CdSiP2 chalcopyrite was studied in B3LYP, where its unit-cell parameter a equals 5.759 Å and its c-axis lattice parameter equals 10.640 Å. When it is measured, a = 5.678, c = 10.423 Å (tetragonal).
Within AM05, Heusler Ni2VGa is found to have a cell volume per atom of 11.7 Å³ per atom. As measured, it has a volume of 12.23 Å³/atom (diffraction).
Within CAM-B3LYP, barium manganese oxide (BaMnO3) [P63mc] (r2SCAN+U relaxed structure) is found to have a calculated bandgap energy of 7.04 eV.
Ti2SnC MAX phase was studied in r2SCAN+rVV10, where its cohesive energy E_coh equals 6.09 eV atom⁻¹.
Within DFT (LDA), ferroelectric NaNO2 (remark: the highest polar mode's) is found to have a zone-center TO phonon frequency of 1368 1/cm.
Within r2SCANh, geikielite (MgTiO3) [R-3] is found to have a calculated bandgap energy of 5.02 eV. Measurements on it find a band gap of 3.7 eV (geikielite).
Within HSEsol, aragonite CaCO3 is found to have an ε∞ of 2.71. Experiment gives CaCO3 (R-3c) an electronic permittivity of 2.17 (along c, infrared reflectance).
Within B3LYP, EuZnGeS4 [Fddd] is found to have a site-resolved spin magnetic moment of Eu of 6.94 μ_B.
samarium aluminum oxide (SmAlO3) [Pnma] was studied in r2SCAN+D3, where its static εr equals 18.9. In the lab, it shows a static permittivity of 20 (perovskite, ceramic, at microwave frequency).
Within PBE0, yttrium chromium oxide (YCrO4) [I41/amd] is found to have a calculated minimum vertical gap between the valence and conduction bands of 3.11 eV.
Within DFT-PBE, B2 TlBr is found to have a cell volume per atom of 33.3 Å³ per atom. Experiment gives TlBr (Pm-3m) a volume of 31.52 Å³/atom (diffraction).
Within revPBE, rock-salt LaN [Fm-3m] is found to have a cell volume per atom of 19.0 Å³ per atom. In experiments on LaN (Fm-3m), the volume is 18.50 Å³/atom (diffraction).
Within revTPSS, CaF2 [Fm-3m] is found to have a heat of formation of -3.91 eV atom⁻¹. Experimentally, it has a formation enthalpy of -1228 kJ/mol, or -4.2425 eV/atom (fluorite, 298.15 K).
Within AM05, zircon-type YbVO4 is found to have a calculated bandgap energy of 0.00 eV. In experiments on YbVO4 (I41/amd), the optical gap is 3.79 eV (at an unstated temperature, by optical absorption, on a single crystal).
Within OFR2, Heusler Co2MnSi [Fm-3m] is found to have a magnetic moment per atom of 1.25 μ_B/atom. When Co2MnSi (Fm-3m) is measured, the saturation moment per atom is 1.2 μB (L21, polycrystal, bulk sample).
Within HSEsol, rock-salt CaSe is found to have a zone-center TO phonon frequency of 185 1/cm. When it is measured, the zone-centre TO phonon is 168 cm⁻¹.